[PBE+D3(BJ)] Li2PbNP (space group P4/mmm): average volume per atom = 14.9 Å3/atom
[HSE06@PBE] TlGaSSe, two-dimensional structure: computed Eg^dir = 2.264 eV
[r2SCAN+SOC] Na2Te (space group P63/mmc), at 0.5 GPa: computed VBM–CBM gap = 1.66 eV
[PBEsol] SnGe3O7 (space group C2): formation energy from the elements = -1.57 eV atom⁻¹
[PET-MAD-S 1.6 (machine-learned potential)] Ba2Ti2N3F3 (space group Cm), (010) plane strained biaxially by +2.4%: average volume per atom = 15.0 Å3/atom
[PBEsol] BaCaCr2O6 (space group P4/mmm), -1% biaxial strain in the (001) plane (remark: not the ground state; doubtful): total magnetic moment per atom = 0.38 μ_B/atom
[PBEsol] Te11Se (space group C2), (001) plane strained biaxially by +2%: cell parameter a = 14.99 Å, lattice constant b = 8.496 Å, lattice constant c = 6.022 Å, D_calc = 6.426 g/cm^3, average nearest-neighbor distance = 2.842 Å, smallest first-neighbour distance of tellurium = 2.689 Å
[PBE] MgZnW2O8 (space group P2), (001) plane strained biaxially by -1%: largest Mg–ligand distance in the first coordination shell = 2.149 Å, out-of-plane strain ε⊥ for the (001) orientation = 0.740 %
[PBE] Pb2ZrSnO6 (space group Amm2): D_calc = 8.210 g/cm^3, average nearest-neighbor distance = 2.157 Å
[r2SCAN] Ba2CoMoO6 (space group Fm-3m), under 10 GPa pressure: average DOS within approximately ±0.2 eV of the Fermi level = 0.427 states/eV per atom, degree of spin polarisation around EF = -100 %, largest atomic spin magnetic moment = 2.718 μB [measured: Ba2CoMoO6 (Fm-3m) at ambient pressure: ordered moment = 2 μB (for Co, 4 K, neutron diffraction)]
[PBE] GeVCSn (space group P-4m2), in the unit cell of GeSiCSn: average nearest-neighbor distance = 2.210 Å, mean distance between the vanadium site and the 2 closest atoms = 1.967 Å
[PET-OMat-S (machine-learned potential)] tetrataenite (NiFe), (001) plane strained biaxially by -3%: average volume per atom = 10.6 Å3/atom [measured: unstrained NiFe (P4/mmm): volume = 11.49 Å³/atom (diffraction)]
[PET-MAD-S 1.6 (machine-learned potential)] NiAs-type ScTe: formation energy from the elements = -1.36 eV atom⁻¹
[PET-OMat-S (machine-learned potential)] Nb2B (space group I4/mcm): average volume per atom = 13.9 Å3/atom
[SevenNet-0 (machine-learned potential)] ordered CoGe0.25Si0.75 (space group R3), uniaxial [11-20] strain of +2%: strain energy = 2.856 meV atom⁻¹, uniaxial stress (tension positive) = 4.021 GPa
[RPBE] ZrSnSe4, two-dimensional structure, under an in-plane biaxial strain of -2.4%: work function φ = 5.66 eV
[PBEsol] zinc-blende CdS (remark: without LO-TO splitting): highest Γ-point phonon frequency = 235 cm^-1 [measured: CdS (F-43m): highest zone-centre phonon = 246 cm⁻¹ (film, 4.1 nm, 100 K, in situ resonant Raman)]
[PBE+D3(BJ)] ordered Si1.5Ge1.5N4 (space group R3), ε = +4.5% along [0001], all other strain components zero: me* = 0.30 mₑ
[revPBE] La2Ag4LiMg (space group P4/mmm): average DOS within approximately ±0.2 eV of the Fermi level = 0.770 states/eV per atom
[PET-OMat-S (machine-learned potential)] Mn3Ni3Sn2 (space group P4mm): elastic constant C44 = 82.88 GPa
[PBEsol] NbNi (space group P-6m2): average DOS within approximately ±0.2 eV of the Fermi level = 0.831 states/eV per atom, Fermi-surface average of vF = 4.056 10⁵ m/s
[PBE+D3(BJ)] In3GaSe3S (space group P3m1), (0001) in-plane biaxial strain of +1%, no out-of-plane cell relaxation: hole eff. mass (directional harmonic avg.) = 0.118 mₑ, strain energy = 1.492 meV atom⁻¹, ⟨σ∥⟩ (tension positive) = 0.877 GPa
[HSE06+D4] MgZn7O8 (space group Pm), +1.6% uniaxial strain along [010]: computed Eg^dir = 2.639 eV
[r2SCAN] Ba2NiB2O6 (space group C2/m): largest atomic spin magnetic moment = 1.730 μB
[PBEsol] HfMoSi (space group Pnma): cell parameter a = 6.903 Å, lattice constant b = 3.455 Å, lattice constant c = 8.136 Å, D_calc = 10.36 g/cm^3, average nearest-neighbor distance = 2.566 Å
[r2SCAN] TaCo2 (space group Fd-3m), (111) plane strained biaxially by +0.5%: total magnetic moment per atom = 1.00 μ_B/atom
[PBEsol] ordered Sn0.3Ge0.4Si0.3 (space group R3m), shear strain of +3.6% between the [1-100] and [0001] directions: strain energy = 3.524 meV atom⁻¹, τ = 1.236 GPa
[r2SCAN] HfZrNbN3 (space group Imm2), in the unit cell of HfTiNbN3: average DOS within approximately ±0.2 eV of the Fermi level = 0.293 states/eV per atom
[PBEsol] GdMnInO4 (space group I4mm), in the unit cell of GdCuInO4: average nearest-neighbor distance = 2.069 Å, mean distance between the manganese site and the 4 closest atoms = 1.919 Å
[MACE-MPA-0 (machine-learned potential)] Nb5MoN6 (space group P-6m2): Hill-averaged shear modulus GH = 176.4 GPa, isotropic Young's modulus in the Voigt–Reuss–Hill (VRH) scheme = 463.0 GPa, elastic constant C11 = 655.2 GPa, elastic constant C12 = 281.5 GPa, elastic constant C13 = 256.4 GPa, elastic constant C33 = 808.5 GPa
[LDA] RuCrN2 (space group P3m1), in the unit cell of RuWN2: total magnetic moment per atom = 0.19 μ_B/atom
[PBEsol] AuCuI2 (space group R3m) (remark: doubtful): lattice constant c = 21.75 Å